crystal; space group; case; theory; remark; result; experiment
CsLiMoO4; P6_3, No. 173; -; TASK; -; theoretical E_g 5.63 eV; CsLiMoO4 (F-43m): optical gap = 4.2 eV (single crystal, optical absorption edge)
Pd13Tl9; P-3m1, No. 164; neutral vacancy on the Pd sublattice (site 1 of 4), calculated in a cell of 44 atoms; BEEF-vdW; -; DOS near E_F (about ±0.4 eV) 0.380 states/eV per atom; -
MgSc2SnN4; Pmm2, No. 25; neutral vacancy on the Sc sublattice (site 2 of 2), calculated in a cell of 32 atoms; r2SCAN+D3(BJ)-ATM; doubtful: the moment doesn't fit the electron count, so bands are partly filled on this k-mesh; "theoretical max. energy gap near E_F 0.399 eV; theoretical energy of the lowest unoccupied state relative to the highest occupied state 0.000 eV"; -
Sr3Ag2In9; C2/m, No. 12; neutral H interstitial defect, calculated in a cell of 28 atoms; HSE06; -; DOS near E_F (about ±0.4 eV) 0.235 states/eV per atom; -
RhAgTe4; P2/m, No. 10; -; SevenNet-0 (machine-learned potential); -; lowest optical phonon frequency at Γ (imaginary shown as negative) 28.89 cm^-1; -
Y2V2O7; C2/m, No. 12; Cl replacing O (site 3 of 3), 1 out of 21; PBEsol; -; "total magnetic moment per cell 7 μ_B; maximum local spin moment 1.131 μ_B"; -
CdHg3Zn2S6; Cm, No. 8; neutral vacancy on the Hg sublattice (site 1 of 3), calculated in a cell of 36 atoms; PBEsol; -; "mean outward displacement of first-shell atoms from the defect site -0.222 Å; maximum atomic displacement in the host lattice 0.276 Å"; -
CaPtAl4; Cmcm; (110) surface, 12.1 Å film; vdW-DF-cx; doubtful: it includes the strain energy of another functional's geometry; surface energy 1.47 J/m²; -
orthorhombic YNiO3; -; -; r2SCAN+rVV10; -; net spin moment 0.20 Bohr magnetons per atom; -
Au2Cu3InSn6; R-3; neutral Au-on-Cu antisite (next to 1 Au, 1 In and 6 Sn), 24-atom cell, from the pure elements; r2SCAN; -; E_f -0.23 eV; -
Pd3Au2Al; C2/m, No. 12; -; PBEsol; -; DOS near E_F (about ±0.4 eV) 0.298 states/eV per atom; -
CaLaS2; -; film, in (110) orientation,, parent-cubic {100} orientation, thickness of about 12 Å, with replacement of the outermost calcium by strontium; WC; -; DOS near E_F (about ±0.2 eV) 0.327 states/eV per atom; -